Calculated properties

matlockite-type BaFBr, +1.2% uniaxial strain along [110] by HSE06 → computed band gap 6.07 eV; vs observed: unstrained BaFBr (P4/nmm): optical gap 7.6 eV (excitation spectrum threshold)
Li2CuP in No. 225 by PBEsol → volume 11.9 Å³/atom; vs observed: Li2CuP (P-3m1): volume 13.68 Å³/atom (diffraction)
zinc-blende hafnium nitride by WC (remark: doubtful: it includes the strain energy of another functional's geometry) → energy relative to the P63/mmc structure 297.7 meV/atom
α-tin in No. 227 by PBE (remark: doubtful) → density 5.398 g/cm³; vs observed: density 5.765 g/cm³ (gray tin)
FeCoPdNi in P4mm by EAM (force field) → elastic constant C44 104.2 GPa, Poisson's ratio (Hill average) 0.371
ordered KCl0.5Br0.5 in No. 123 by PBE → bulk modulus 17 GPa
TiSi2O6 in No. 5, -2% uniaxial strain along [010] by r²SCAN → hole mass (harmonic mean over directions) 2.754 m_e, energy relative to the unstrained cell 1.450 meV/atom, uniaxial stress, positive in tension -1.154 GPa
ordered RuCl1.5Br1.5 in No. 6, -0.5% biaxial strain in the (001) plane by PBE+D3(BJ) → lattice constant a 6.265 Å, lattice constant b 5.703 Å, lattice constant c 10.89 Å, density 4.679 g/cm³, mean distance to the nearest neighbour 2.410 Å, shortest distance from Ru to its first shell of neighbours 2.358 Å
BaSr2Ti3O9 in No. 164 by PBEsol → volume 12.1 Å³/atom
ordered Hf0.75Ti0.25N in No. 221 by AM05 → energy of formation -1.85 eV/atom
zinc selenide in No. 129, +3% biaxial strain in the (001) plane, other dimensions held by r²SCAN+D3(BJ) (remark: without LO-TO splitting) → top optical phonon 232 cm-1; vs observed: unstrained ZnSe (zincblende, F-43m): highest zone-centre phonon 207 cm⁻¹ (Raman scattering)
trivanadium tetrasulfide in No. 176, -0.8% uniaxial strain along [11-20] by WC → volume 16.1 Å³/atom; vs observed: unstrained V3S4 (P63/m): volume 16.99 Å³/atom (295 K, diffraction)
ZrSnS4, nanosheet, +0.5% biaxial strain in its plane by MACE-MPA-0 (machine-learned potential) → energy relative to the unstrained cell 0.540 meV/atom, mean in-plane stress, positive in tension 0.427 N/m
Au3In in Pmmn by PBEsol → volume 17.9 Å³/atom; vs observed: volume 17.98 Å³/atom (diffraction)
PbCuO2 in No. 123 by MACE-MPA-0 (machine-learned potential) (remark: without LO-TO splitting) → top optical phonon 453 cm-1
Ga5Sb3Bi2 in No. 160 by PET-OMat-S (machine-learned potential) → volume 31.5 Å³/atom